Calculations on rhombohedral AlIn$_{6}$Sb$_{7}$ [R3m] with PET-OMAD-S (machine-learned potential) (remark: without LO-TO splitting) yield a highest-frequency Γ mode without LO–TO splitting of 305 cm^-1. Calculations on orthorhombic Ta$_{7}$W$_{5}$ [Cmmm] with EAM (force field) (remark: without LO-TO splitting) yield a highest-frequency Γ mode without LO–TO splitting of 199 cm^-1. With r2SCAN, we obtain for cooperite (PtS) (+1.5% isotropic strain within the (001) plane) (remark: without LO-TO splitting) a highest-frequency Γ mode without LO–TO splitting of 470 cm^-1. With PBEsol, we obtain for monoclinic NiSeTl [C2/m] (remark: without LO-TO splitting) a highest-frequency Γ mode without LO–TO splitting of 286 cm^-1. Calculations on monoclinic C$_{5}$FeO$_{5}$ [C2/c] (at 3 gigapascals) with rVV10 (remark: without LO-TO splitting) yield a highest-frequency Γ mode without LO–TO splitting of 2088 cm^-1. When C5FeO5 (C2/c) at ambient pressure is measured, the highest zone-centre phonon is 2116 cm⁻¹ (120 K, Raman spectroscopy). With PBEsol, we obtain for tetragonal AgIn$_{3}$Sb$_{2}$Te$_{2}$ [P$\bar{4}$m2] (remark: without LO-TO splitting) a highest-frequency Γ mode without LO–TO splitting of 178 cm^-1. Calculations on monoclinic C$_{28}$H$_{20}$N$_{2}$O$_{4}$ [C2/c] (at 3 gigapascals) with PET-OMat-S+D3(BJ) (machine-learned potential) (remark: without LO-TO splitting) yield a highest-frequency Γ mode without LO–TO splitting of 3213 cm^-1. With PET-OMat-S (machine-learned potential), we obtain for tetragonal CuTa$_{4}$ [I4/m] (remark: without LO-TO splitting) a highest-frequency Γ mode without LO–TO splitting of 168 cm^-1.